* iron diantimonide (#58): DFT-PBEsol volume per atom 19 Å³ per atom; vs experiment: volume = 20.32 Å³/atom (diffraction)
* Mo2Ti (#164): DFT-r2SCAN volume per atom 16 Å³ per atom
* Sn2SO3 (R-3m): DFT-HSE06 volume per atom 16 Å³ per atom
* IrMn2N (#187): DFT-PBEsol volume per atom 10 Å³ per atom
* C3NH5Br (#2): PET-MAD-S 1.6+D3(BJ) (machine-learned potential) volume per atom 11 Å³ per atom; vs experiment: volume = 10.66 Å³/atom (100 K, diffraction)
* K5LiSb2 (R-3m): DFT-PBEsol volume per atom 37 Å³ per atom
* In2GaN3 (P-3m1): DFT-r2SCAN volume per atom 12 Å³ per atom
* ordered Mg0.4Cd0.6Te (#5): DFT-r2SCAN volume per atom 35 Å³ per atom
* MgBa5 (#123): DFT-r2SCAN volume per atom 59 Å³ per atom
* TiZr2HfS8 (#3): HSE06+D3 volume per atom 22 Å³ per atom
* W5Ta2 (#12): PET-OMAD-S (machine-learned potential) volume per atom 16 Å³ per atom
* In2Cd2Li2Te5Se (#1): DFT-r2SCAN volume per atom 33 Å³ per atom
* mercury polonide (#152): DFT-r2SCAN volume per atom 35 Å³ per atom; vs experiment: HgPo (Fm-3m): volume = 30.52 Å³/atom (diffraction)
* ScHfIrCu (F-43m): DFT-PBEsol volume per atom 17 Å³ per atom
* CoNbTa (#69): DFT-r2SCAN volume per atom 15 Å³ per atom
* Mo5Al (C2/m): DFT-r2SCAN volume per atom 15 Å³ per atom
* Au2PdMg4 (#166): r2SCAN+SOC volume per atom 18 Å³ per atom
* GaZr3Hf3Sb2 (#189): DFT-r2SCAN volume per atom 22 Å³ per atom
* In2S5 (#12): PET-MAD-S 1.6+D3(BJ) (machine-learned potential) volume per atom 23 Å³ per atom
* indium monobismuthide (#129): MACE-MPA-0 (machine-learned potential) volume per atom 32 Å³ per atom; vs experiment: volume = 29.88 Å³/atom (diffraction)
* Zn2Al3 (P-3m1): PET-OMAD-S (machine-learned potential) volume per atom 16 Å³ per atom
* PdPt2Se6 (#162): rev-vdW-DF2 volume per atom 20 Å³ per atom
* AuAg4Pd5Mg2 (#8): DFT-PBEsol volume per atom 16 Å³ per atom
* NiPdSe2 (Pnnm): SevenNet-l3i5 (machine-learned potential) volume per atom 17 Å³ per atom